{"formula": "ordered MoS0.5Se0.75Te0.75", "sg": "P1, #1", "xc": "HSE06+D3(BJ)", "theoretical maximum gap around the Fermi energy [eV]": 0.999, "theoretical energy of the lowest unoccupied state relative to the highest occupied state [eV]": 0.999}
{"formula": "scheelite-type yttrium orthovanadate", "case": "Lu_Y defect, 1 in 8", "xc": "HSEsol", "theoretical maximum gap around the Fermi energy [eV]": 4.298, "theoretical energy of the lowest unoccupied state relative to the highest occupied state [eV]": 4.298, "experiment": "undoped YVO4 (I41/amd): band gap = 3.78 eV (optical absorption)"}
{"formula": "ordered In0.375Ga0.125Al0.5P", "sg": "P3m1, #156", "xc": "LDA", "theoretical maximum gap around the Fermi energy [eV]": 0.780, "theoretical energy of the lowest unoccupied state relative to the highest occupied state [eV]": 0.780}
{"formula": "AgInSSe", "sg": "I212121, #24", "xc": "HSE", "theoretical maximum gap around the Fermi energy [eV]": 1.254, "theoretical energy of the lowest unoccupied state relative to the highest occupied state [eV]": 1.254}
{"formula": "Ga7Te10", "sg": "R32, #155", "case": "Li_Te defect (site 3 of 5), 1 in 20", "xc": "BEEF-vdW", "theoretical maximum gap around the Fermi energy [eV]": 0.583, "theoretical energy of the lowest unoccupied state relative to the highest occupied state [eV]": 0.000}
{"formula": "Zn7Se2Te5", "sg": "Cm, #8", "xc": "HSE", "theoretical maximum gap around the Fermi energy [eV]": 1.530, "theoretical energy of the lowest unoccupied state relative to the highest occupied state [eV]": 1.530}
{"formula": "MgSc4ZnO8", "sg": "R3m", "xc": "MS-B86bl", "theoretical maximum gap around the Fermi energy [eV]": 4.404, "theoretical energy of the lowest unoccupied state relative to the highest occupied state [eV]": 4.404}
{"formula": "ordered Mg0.5Cd0.5S0.5Te0.5", "sg": "Pmm2, #25", "case": "Se_Te defect, 1 in 8", "xc": "LDA", "theoretical maximum gap around the Fermi energy [eV]": 0.919, "theoretical energy of the lowest unoccupied state relative to the highest occupied state [eV]": 0.919}
{"formula": "Te4O9", "sg": "R-3, #148", "xc": "LDA", "theoretical maximum gap around the Fermi energy [eV]": 2.028, "theoretical energy of the lowest unoccupied state relative to the highest occupied state [eV]": 2.028}
{"formula": "SrCuTeF", "sg": "P4/nmm", "case": "Cl substituting for Te, 1 in 8", "xc": "r²SCAN+D3(BJ)-ATM", "theoretical maximum gap around the Fermi energy [eV]": 0.828, "theoretical energy of the lowest unoccupied state relative to the highest occupied state [eV]": 0.000}
{"formula": "Zr3PbO8", "sg": "I-42m, #121", "xc": "DD-r²SCANH", "theoretical maximum gap around the Fermi energy [eV]": 4.351, "theoretical energy of the lowest unoccupied state relative to the highest occupied state [eV]": 4.351}
{"formula": "Ga3Al3AsSb5", "sg": "Pm, #6", "case": "In_Ga defect (site 1 of 3), 1 in 6", "xc": "LDA", "theoretical maximum gap around the Fermi energy [eV]": 0.267, "theoretical energy of the lowest unoccupied state relative to the highest occupied state [eV]": 0.267}
{"formula": "Sc2Ga2GeO8", "sg": "C2/m, #12", "xc": "r²SCAN+D3(BJ)-ATM", "theoretical maximum gap around the Fermi energy [eV]": 3.753, "theoretical energy of the lowest unoccupied state relative to the highest occupied state [eV]": 3.753}
{"formula": "CaSiN2", "sg": "I-42d", "xc": "HSE", "theoretical maximum gap around the Fermi energy [eV]": 5.407, "theoretical energy of the lowest unoccupied state relative to the highest occupied state [eV]": 5.407, "experiment": "CaSiN2 (Pbca): optical gap = 4.5 eV (at an unstated temperature, by diffuse reflectance)"}
{"formula": "Mg2CdZn2O5", "sg": "Imm2", "case": "Hg substituting for Zn (site 1 of 2), 1 in 10", "xc": "GW (G0W0 from r²SCAN)", "theoretical maximum gap around the Fermi energy [eV]": 1.922, "theoretical energy of the lowest unoccupied state relative to the highest occupied state [eV]": 1.922}
{"formula": "Ba2Ca2As2O", "sg": "I4/mmm", "xc": "HSE", "theoretical maximum gap around the Fermi energy [eV]": 1.125, "theoretical energy of the lowest unoccupied state relative to the highest occupied state [eV]": 1.125}
{"formula": "half-Heusler TiIrAs", "case": "Sb_As defect, 1 in 16", "xc": "GW (G0W0 from r²SCAN)", "theoretical maximum gap around the Fermi energy [eV]": 0.995, "theoretical energy of the lowest unoccupied state relative to the highest occupied state [eV]": 0.995}
{"formula": "ordered In0.5Al0.5N", "sg": "Cm, #8", "case": "v_In^{×} defect (site 3 of 3), 32-atom cell", "xc": "HSE", "theoretical maximum gap around the Fermi energy [eV]": 1.065, "theoretical energy of the lowest unoccupied state relative to the highest occupied state [eV]": 1.065, "net spin magnetisation per cell [μB]": 3, "largest single-site spin moment (m_max) [μB]": 0.668, "experiment": "In0.5Al0.5N (alloy, wurtzite, P63mc): optical gap = 2.56 eV (film, sputtered on sapphire, degenerate n-type 10^20-10^21 cm-3, Burstein-Moss shifted)"}
{"formula": "Ge3Si3N8", "sg": "Cc", "xc": "PBE0", "theoretical maximum gap around the Fermi energy [eV]": 5.690, "theoretical energy of the lowest unoccupied state relative to the highest occupied state [eV]": 5.690}
{"formula": "LaScGeO5", "sg": "C2/c, #15", "case": "S_O defect (site 1 of 3), 3.33% S", "xc": "HSE", "theoretical maximum gap around the Fermi energy [eV]": 3.953, "theoretical energy of the lowest unoccupied state relative to the highest occupied state [eV]": 3.953}
{"formula": "pyrite-type magnesium peroxide", "case": "Br_O defect, 1 in 32", "xc": "DSH", "theoretical maximum gap around the Fermi energy [eV]": 5.993, "theoretical energy of the lowest unoccupied state relative to the highest occupied state [eV]": 5.993, "net spin magnetisation per cell [μB]": 1, "largest single-site spin moment (m_max) [μB]": 0.677, "experiment": "MgO2 (Pa-3): optical gap = 4.41 eV (nanostructure, UV-Vis absorption)"}
{"formula": "SrS2 (strontium disulfide)", "sg": "C2/c, #15", "case": "N_S defect, 1 in 16", "xc": "r²SCAN+rVV10", "theoretical maximum gap around the Fermi energy [eV]": 0.881, "theoretical energy of the lowest unoccupied state relative to the highest occupied state [eV]": 0.881, "experiment": "SrS2 (C2/c): band gap = 2.47 eV (nanostructure, diffuse reflectance)"}
{"formula": "Ca2MnSbO6", "sg": "C2/m, #12", "xc": "HISS", "remark": "not the ground state", "theoretical maximum gap around the Fermi energy [eV]": 3.487, "theoretical energy of the lowest unoccupied state relative to the highest occupied state [eV]": 3.487, "largest single-site spin moment (m_max) [μB]": 3.499}
{"formula": "Ga4Al3P2As5", "sg": "P1, #1", "case": "C_P defect (next to 2 Al and 2 Ga), 1 in 4", "xc": "MS0", "theoretical maximum gap around the Fermi energy [eV]": 1.547, "theoretical energy of the lowest unoccupied state relative to the highest occupied state [eV]": 0.000}
{"formula": "Rb2FeSe2O6", "sg": "R-3m, #166", "case": "v_Se^{×} defect, 44-atom cell", "xc": "r²SCAN", "remark": "doubtful: the moment doesn't fit the electron count, so bands are partly filled on this k-mesh", "theoretical maximum gap around the Fermi energy [eV]": 0.662, "theoretical energy of the lowest unoccupied state relative to the highest occupied state [eV]": 0.000}
{"formula": "RuTlF6", "sg": "R-3, #148", "case": "Pd_Ru defect, 1 in 4", "xc": "LC-ωPBE", "remark": "doubtful: the run may have ended in a false, metastable or unconverged electronic or spin state", "theoretical maximum gap around the Fermi energy [eV]": 3.690, "theoretical energy of the lowest unoccupied state relative to the highest occupied state [eV]": 0.000}
{"formula": "AlB4N5", "sg": "I-4", "case": "neutral Al-on-B antisite, 30-atom cell", "xc": "HSE", "theoretical maximum gap around the Fermi energy [eV]": 5.085, "theoretical energy of the lowest unoccupied state relative to the highest occupied state [eV]": 5.085}
{"formula": "cubic indium(III) nitride", "case": "Pt_In defect, 1 in 27", "xc": "HSE", "remark": "doubtful", "theoretical maximum gap around the Fermi energy [eV]": 0.548, "theoretical energy of the lowest unoccupied state relative to the highest occupied state [eV]": 0.548, "net spin magnetisation per cell [μB]": 1, "largest single-site spin moment (m_max) [μB]": 0.437, "experiment": "undoped InN (zincblende, F-43m): band gap = 0.61 eV (direct)"}
{"formula": "MgCd5Te6", "sg": "R3, #146", "case": "vanadium-for-Cd substitution (site 1 of 3), 1 in 10", "xc": "HSE", "remark": "doubtful", "theoretical maximum gap around the Fermi energy [eV]": 1.122}
{"formula": "MgGeAs2", "sg": "I-42d", "case": "Pt substituting for Ge, 1 in 8", "xc": "r²SCAN", "theoretical maximum gap around the Fermi energy [eV]": 0.407, "theoretical energy of the lowest unoccupied state relative to the highest occupied state [eV]": 0.000}
{"formula": "K3TaSeTe3", "sg": "R3m, #160", "case": "v_Ta^{×} defect, 32-atom cell", "xc": "r²SCAN0", "theoretical maximum gap around the Fermi energy [eV]": 1.838, "theoretical energy of the lowest unoccupied state relative to the highest occupied state [eV]": 1.838, "net spin magnetisation per cell [μB]": 1, "largest single-site spin moment (m_max) [μB]": 0.149}
{"formula": "Mn2GeBr6", "sg": "C2/m, #12", "xc": "HSE", "theoretical maximum gap around the Fermi energy [eV]": 3.717, "theoretical energy of the lowest unoccupied state relative to the highest occupied state [eV]": 3.717, "largest single-site spin moment (m_max) [μB]": 4.563}